BaYb2NiO5 (Immm): calculated and measured properties

### Volume
| source | value | notes |
|---|---|---|
| lab | 13.11 Å³/atom | diffraction |
| SevenNet-l3i5 (machine-learned potential) | 13.03 Å³/atom | calculated |
| MACE-MPA-0 (machine-learned potential) | 13.22 Å³/atom | calculated |
| r2SCAN+U | 13.26 Å³/atom | calculated |
| r2SCAN | 13.07 Å³/atom | calculated |
| PET-OMat-S (machine-learned potential) | 13.47 Å³/atom | calculated |
| HSE06 | 13.04 Å³/atom | calculated |